DFT results

When α-CaB4O7 is calculated with PBE0, the lattice parameter a is 7.866 Å, the b-axis lattice constant is 9.866 Å, the lattice parameter c is 14.430 Å and the lattice angle β is 120.93 deg.
When potassium molybdenum oxide (K2Mo3O10) (C2/c) is calculated with B3LYP, the lattice parameter a is 14.357 Å, the b-axis lattice constant is 8.684 Å, the lattice parameter c is 8.691 Å and the lattice angle β is 98.25 deg.
We ran GGA-PBE on L21 Ru2TiSi and found that its lattice parameter a is 5.996 Å. As measured, it has a = 5.96 Å (L2_1, powder, XRD Rietveld refinement).
When lead chromium oxide (PbCrO4) (P21/c) is calculated with optB86b-vdW, the lattice parameter a is 6.806 Å, the b-axis lattice constant is 7.445 Å, the lattice parameter c is 8.739 Å and the lattice angle β is 127.29 deg. As measured, it has b = 7.434 Å (290 K, time-of-flight neutron powder diffraction, on the paper's own axes).
When cesium copper sulfide (CsCuS6) (P-1) is calculated with RPBE (remark: it relaxed far from the starting structure), the lattice parameter a is 8.273 Å, the b-axis lattice constant is 12.331 Å, the lattice parameter c is 11.716 Å, the unit cell angle ∠(b, c) is 74.90 deg, the lattice angle β is 81.18 deg and the γ is 77.54 deg.
We ran vdW-DF-cx on FeGe2 (I4/mcm) and found that its lattice parameter a is 5.835 Å and its lattice parameter c is 4.890 Å. When it is measured, a = 5.911, c = 5.001 Å (C16 type).
When brucite Mg(OH)2 (P-3m1) is calculated with r²SCAN, the lattice parameter a is 3.137 Å and the lattice parameter c is 4.667 Å. In the lab, it shows a = 3.142 Å (brucite type).
When rock-salt LaSb (Fm-3m) is calculated with PBE0, the lattice parameter a is 6.537 Å. Experiment gives it a = 6.499 Å (NaCl type, single crystal, 298 K).
When cobalt titanium silicide (Co2TiSi) (Fm-3m) is calculated with vdW-DF2, the lattice parameter a is 5.856 Å. When it is measured, a = 5.77 Å.
When beta-NaFeO2-type ZnGeN2 is calculated with HSE, the lattice parameter a is 5.451 Å, the b-axis lattice constant is 6.436 Å and the lattice parameter c is 5.183 Å. Experimentally, ZnGeN2 (Pna21) has a = 5.454, b = 6.441, c = 5.194 Å (diffraction, on the paper's own axes).
When NaYTe4O10 (P42/nbc) is calculated with LDA, the lattice parameter a is 8.782 Å and the lattice parameter c is 13.231 Å. In the lab, it shows a = 8.934, c = 13.485 Å (298 K, diffraction).
We ran r2SCANh on PrNi intermetallic (Cmcm) and found that its lattice parameter a is 3.770 Å, its b-axis lattice constant is 10.745 Å and its lattice parameter c is 4.379 Å. Experimentally, it has a = 3.831, b = 10.543, c = 4.369 Å (diffraction, on the paper's own axes).